First-principles data

Calculations on Zn₁₃Fe (C2/m) (+1.2% biaxial strain in the (001) plane) with r²SCAN yield a lattice parameter a of 10.73 Å, a unit cell dimension b of 7.575 Å, a unit cell dimension c of 4.955 Å, a mass density of 7.609 g/cc, an average nearest-neighbour interatomic distance of 2.532 Å and a smallest first-neighbour distance of zinc of 2.478 Å. When Zn13Fe (C2/m) is measured, a = 13.408, b = 7.605, c = 5.074 Å (X-ray diffraction, on the paper's own axes). When unstrained Zn13Fe (monoclinic, C2/m) is measured, the density is 7.18 g/cm³. Calculations on Ga₃ScN₂As₂ (Cm) (at 3 GPa) with r²SCAN yield a lattice parameter a of 12.55 Å, a unit cell dimension b of 3.837 Å, a unit cell dimension c of 6.222 Å, a mass density of 5.385 g/cc, an average nearest-neighbour interatomic distance of 2.101 Å and a mean bond length between the Sc site and its 2 nearest neighbours of 2.075 Å.